## Mo6SnS8 Chevrel phase, Se replacing S (3-fold site), 6.25% Se-doped
LDA results
remark: doubtful
density of states within about 0.4 eV of the Fermi energy: 0.470 states/eV per atom

## Zr2CS MAX phase in P63/mmc
LAK results
density of states within about 0.4 eV of the Fermi energy: 0.230 states/eV per atom

## Nb4RuAlC2 in P-3m1
PBE results
density of states within about 0.4 eV of the Fermi energy: 0.505 states/eV per atom

## AlBP2 in C2/m, Ge replacing P (next to 1 B), 6.25% Ge-doped
PBEsol results
density of states within about 0.4 eV of the Fermi energy: 0.118 states/eV per atom

## Hf3ZrNb2N6 in P3m1, O replacing N (site 2 of 6), 1 out of 18
PBE results
density of states within about 0.4 eV of the Fermi energy: 0.349 states/eV per atom

## MgRh6P4 in P-6m2, As replacing P (9-fold site), 1 out of 12
SCAN results
density of states within about 0.4 eV of the Fermi energy: 0.414 states/eV per atom

## L21 Ni2MnIn, neutral Mn-on-Ni antisite, 32-atom supercell
PBE results
density of states within about 0.4 eV of the Fermi energy: 0.736 states/eV per atom
spin polarization P close to the Fermi level: -36.40 %
M_tot per cell: 36.96 μ_B
maximum site-projected spin moment: 3.581 μ_B

## PtSeTe in P3m1, neutral Se-on-Te antisite, 27-atom supercell
PBE results
density of states within about 0.4 eV of the Fermi energy: 0.321 states/eV per atom

## Ta2C in P-31m
PBE results
density of states within about 0.4 eV of the Fermi energy: 0.388 states/eV per atom
isotropic shear modulus μ (Hill approximation): 142.6 GPa
Young's modulus (Voigt–Reuss–Hill average): 363.6 GPa
elastic stiffness coefficient c11: 448.4 GPa
elastic stiffness coefficient c12: 182.5 GPa
elastic stiffness coefficient c13: 169.3 GPa

## HfZr2TiN4 in P4/mmm
r2SCAN+rVV10 results
density of states within about 0.4 eV of the Fermi energy: 0.371 states/eV per atom

## ZrTi2N3 in P-3m1, Nb replacing Zr, 25% Nb-doped
LDA (VWN) results
density of states within about 0.4 eV of the Fermi energy: 0.412 states/eV per atom

## GdB6 in Pm-3m
PBEsol results
density of states within about 0.4 eV of the Fermi energy: 0.566 states/eV per atom
spin polarization P close to the Fermi level: -82.46 %
maximum site-projected spin moment: 6.606 μ_B
expt.: ordered moment 6.9 μB (for Gd, by neutron diffraction)

## ThSbTe in P4/nmm, neutral Th vacancy, 24-atom cell
r²SCAN results
density of states within about 0.4 eV of the Fermi energy: 0.243 states/eV per atom

## Li2CSe3 in P63/mcm
LAK results
density of states within about 0.4 eV of the Fermi energy: 0.097 states/eV per atom

## ScRu in R-3m, neutral Sc-on-Ru antisite, 32-atom supercell at +2% (111) epitaxial strain
PBEsol results
density of states within about 0.4 eV of the Fermi energy: 0.691 states/eV per atom

## FeCr2S4 in Fd-3m, neutral Cr vacancy, 28-atom supercell
r²SCAN results
density of states within about 0.4 eV of the Fermi energy: 0.273 states/eV per atom
spin polarization P close to the Fermi level: 80.87 %
M_tot per cell: 2.017 μ_B
maximum site-projected spin moment: 3.317 μ_B